MS2 run on TiAlO3 (P3m1, No. 156), at the lattice parameters of AlYO3 finished: net spin moment = 0.2 μ_B/atom
DFT (LDA) run on CuSrOS (Pm, No. 6), -1% strain applied along the [100] axis finished: volume per atom = 17 Å³/atom
rev-vdW-DF2 run on Nb4TaTiN6 (P3m1, No. 156) finished: calculated bandgap = 0.0 eV
MACE-MPA-0 (machine-learned potential) run on NbTi3C4 (R-3m), +2% biaxial strain in the (0001) plane, other dimensions held finished: E(ε) − E(0) = 16.58 meV per atom, mean in-plane stress (negative in compression) = 11.99 GPa
DFT-PBEsol run on Al2ZnS4, 2D sheet finished: average in-plane Young's modulus Y_2D = 97.02 N/m
DFT (LDA) run on Zr2CN (Pmmn, No. 59) finished: volume per atom = 12 Å³/atom
vdW-DF2 run on Hf3W3C5 (Cm) (remark: doubtful: it includes the strain energy of another functional's geometry) finished: formation energy from the elements = -0.4 eV/atom
DFT-r2SCAN run on hcp Ir (P63/mmc), at 15 GPa (remark: doubtful) finished: average v_F = 5.697 10⁵ m/s
DFT-PBEsol run on In5P3As2 (Cm, No. 8), +2.4% strain applied along the [010] axis finished: volume per atom = 27 Å³/atom
SevenNet-l3i5 (machine-learned potential) run on Al3Ga2In2P7 (I-4m2, No. 119) finished: isotropic shear modulus μ (Hill approximation) = 38.02 GPa, polycrystalline Young's modulus (Hill) = 96.59 GPa, single-crystal elastic constant C11 = 130.0 GPa, single-crystal elastic constant C12 = 27.50 GPa, single-crystal elastic constant C13 = 52.55 GPa, single-crystal elastic constant C33 = 105.7 GPa
DFT-PBEsol run on GaYN2 (P3m1, No. 156) (remark: without LO-TO splitting) finished: top zone-centre optical mode = 630 cm⁻¹
PBE+D3(BJ) run on trigonal Se (P3_221, No. 154), (10-10) biaxial strain, ε = -1.2% (remark: without LO-TO splitting) finished: top zone-centre optical mode = 207 cm⁻¹ [experimental value: unstrained Se (P3221): highest zone-centre phonon = 237 cm⁻¹ (Raman-active A1 mode)]
DFT-PBE run on ZrMoCN (R3m) finished: frequency of the lowest Γ-point optical mode (negative values denote imaginary frequencies) = 141.5 cm⁻¹
DFT-PBEsol run on Fe4Cr (C2/m, No. 12) finished: net spin moment = 1.6 μ_B/atom
PET-OMat-S (machine-learned potential) run on GeSi3 (R3m, No. 160) finished: frequency of the lowest Γ-point optical mode (negative values denote imaginary frequencies) = 94.26 cm⁻¹
DFT-PBE run on Mg2PbP2 (P-4m2) finished: density of states N(E) averaged over approximately E_F ± 0.2 eV = 0.424 states/eV per atom, single-crystal elastic constant C11 = 83.48 GPa, single-crystal elastic constant C12 = 41.43 GPa, single-crystal elastic constant C13 = 33.92 GPa, single-crystal elastic constant C33 = 114.6 GPa, single-crystal elastic constant C44 = -2.19 GPa
DFT-PBEsol run on Hf7CN6 (R-3m, No. 166), (0001) biaxial strain, ε = -1% finished: volume per atom = 11 Å³/atom
DFT-PBE run on TiZrSi2 (Pmm2, No. 25) finished: frequency of the lowest Γ-point optical mode (negative values denote imaginary frequencies) = 49.35 cm⁻¹
EAM (force field) run on NiPt2Co (Pmmm, No. 47) finished: isotropic shear modulus μ (Hill approximation) = 60.92 GPa, polycrystalline Young's modulus (Hill) = 167.6 GPa, Poisson's ratio (Voigt–Reuss–Hill average) = 0.375, polycrystalline P-wave velocity = 4.294 km/s, transverse elastic wave velocity in the polycrystal = 1.920 km/s, elastic Debye temperature θ_D = 276.0 K
WC run on AlFeLa2O6 (Fm-3m, No. 225) (remark: not the ground state) finished: net spin moment = 0.3 μ_B/atom
DFT-PBEsol run on scheelite-type ZrSiO4, (100) biaxial strain, ε = +2% finished: ε(0) = 16 [experimental value: unstrained ZrSiO4 (tetragonal, I41/amd): static permittivity = 12]
PET-MAD-S 1.6 (machine-learned potential) run on Ge2InGaTe5 (P3m1, No. 156) (remark: doubtful: it includes the strain energy of another functional's geometry) finished: formation energy from the elements = -0.2 eV/atom
DFT-PBE run on LiAgClBr (P3m1, No. 156) finished: harmonic mean of the directional hole effective masses = 1.272 m₀
DFT-PBEsol run on TaVC (P3m1) finished: density of states N(E) averaged over approximately E_F ± 0.2 eV = 0.392 states/eV per atom, average v_F = 2.561 10⁵ m/s